First-principles data

- rhombohedral graphite (carbon), nanosheet, thickness 1 layer: rVV10 work function φ 4.3 eV [experiment: C (graphene monolayer, P63/mmc): work function = 4.4 eV (monolayer, UPS)]
- HfZrS2Te2 [Pm], sheet, 1 layer: LDA work function φ 4.9 eV